Crystal & Space group & Case & Method & Remark & Result & lab value \\
\hline
Heusler-type Mn$_3$Si & - & - & PBEsol & doubtful & lattice constant a 5.564 Å; density 7.439 g/cm³; mean distance to the nearest neighbour 2.409 Å; shortest distance from Si to its first shell of neighbours 2.409 Å; longest distance from Si to its first shell of neighbours 2.409 Å & a = 5.72 Å (D0_3), density = 6.6 g/cm³ (cubic) \\
rhombohedral ordered InSe$_{0.75}$S$_{0.25}$ & #160 & +1% uniaxial strain along [11-20] & r2SCAN+D3(BJ) & - & lattice constant a 3.986 Å; lattice constant c 50.00 Å; density 5.239 g/cm³; mean distance to the nearest neighbour 2.613 Å; shortest distance from Se to its first shell of neighbours 2.633 Å; longest distance from Se to its first shell of neighbours 2.640 Å & - \\
orthorhombic Cl$_3$Cs$_2$Tl & #71 & - & HSE06 & - & lattice constant a 4.836 Å; lattice constant b 6.888 Å; lattice constant c 14.56 Å; density 3.948 g/cm³; mean distance to the nearest neighbour 3.366 Å; shortest distance from Cs to its first shell of neighbours 3.435 Å & - \\
CsGeSbBr6 & P312 & - & r2SCAN & - & lattice constant a 7.226 Å; lattice constant c 8.256 Å; density 3.588 g/cm³; mean distance to the nearest neighbour 2.911 Å & - \\
rhombohedral CdHgSeTe & #160 & +2% biaxial strain in the (0001) plane & r2SCAN & - & lattice constant a 4.595 Å; lattice constant c 43.31 Å; density 6.537 g/cm³; mean distance to the nearest neighbour 2.749 Å; shortest distance from Cd to its first shell of neighbours 2.742 Å; longest distance from Cd to its first shell of neighbours 2.852 Å & - \\
NbRu2Al & Fm-3m & +1.5% uniaxial strain along [111] & r2SCAN & - & lattice constant a 6.168 Å; density 9.116 g/cm³; mean distance to the nearest neighbour 2.659 Å; shortest distance from Al to its first shell of neighbours 2.659 Å; longest distance from Al to its first shell of neighbours 2.706 Å; mean transverse strain -0.411 % & unstrained NbRu2Al (Fm-3m): a = 6.15 Å (295 K, powder X-ray diffraction) \\
monoclinic CaI$_4$Tl$_2$ & #12 & - & PBEsol & - & lattice constant a 14.96 Å; lattice constant b 4.585 Å; lattice constant c 9.361 Å; density 5.617 g/cm³; mean distance to the nearest neighbour 3.170 Å; β of the conventional cell 118.3 ° & - \\
trigonal Ag$_2$CaP$_2$Sr & #164 & - & r2SCAN & - & lattice constant a 4.364 Å; lattice constant c 8.026 Å; density 5.085 g/cm³; mean distance to the nearest neighbour 2.748 Å & - \\
rhombohedral ordered CdSe$_{0.6}$Te$_{0.4}$ & #160 & +1.5% uniaxial strain along [0001] & HSE06 & - & lattice constant a 4.443 Å; lattice constant c 55.52 Å; density 5.532 g/cm³; mean distance to the nearest neighbour 2.703 Å; shortest distance from Se to its first shell of neighbours 2.668 Å; longest distance from Se to its first shell of neighbours 2.704 Å & - \\
β-HgI$_2$ & - & at 1 GPa & HSE06+D3 & - & lattice constant a 4.527 Å; lattice constant b 7.497 Å; lattice constant c 13.55 Å; density 6.562 g/cm³; mean distance to the nearest neighbour 2.644 Å; shortest distance from I to its first shell of neighbours 2.644 Å & HgI2 (Cmc21): a = 4.734, b = 7.408, c = 13.943 Å (on the paper's own axes); HgI2 (β (yellow, orthorhombic), Cmc21) at ambient pressure: density = 6.094 g/cm³ \\
tetragonal Ga$_2$Se$_2$Te & #109 & -2% uniaxial strain along [001] & r2SCAN & - & lattice constant a 7.367 Å; lattice constant c 10.61 Å; density 4.904 g/cm³; mean distance to the nearest neighbour 2.446 Å; shortest distance from Se to its first shell of neighbours 2.414 Å; longest distance from Se to its first shell of neighbours 2.471 Å & unstrained Ga2Se2Te (I41md): a = 7.261, c = 10.72 Å (diffraction) \\
trigonal BTe & #164 & - & HSE06+D3 & - & lattice constant a 3.548 Å; lattice constant c 7.792 Å; density 5.413 g/cm³; mean distance to the nearest neighbour 1.982 Å & - \\
SrGaAlS4 & P4/nbm & - & r2SCAN & - & lattice constant a 7.485 Å; lattice constant c 5.947 Å; density 3.115 g/cm³; mean distance to the nearest neighbour 2.390 Å & - \\
BaSrAg2S2Se & Cm & at 3 GPa & r2SCAN & - & lattice constant a 14.48 Å; lattice constant b 4.340 Å; lattice constant c 5.980 Å; density 5.434 g/cm³; mean distance to the nearest neighbour 2.661 Å; shortest distance from Se to its first shell of neighbours 2.659 Å & - \\
trigonal C$_3$HfTi$_2$ & #164 & at 5 GPa & PBEsol & - & lattice constant a 3.645 Å; lattice constant c 13.01 Å; density 6.884 g/cm³; mean distance to the nearest neighbour 2.092 Å; shortest distance from Ti to its first shell of neighbours 2.083 Å; longest distance from Ti to its first shell of neighbours 2.194 Å & - \\
TaNbRu3Co3 & P4mm & - & r2SCAN & - & lattice constant a 3.752 Å; lattice constant c 7.475 Å; density 11.90 g/cm³; mean distance to the nearest neighbour 2.593 Å & - \\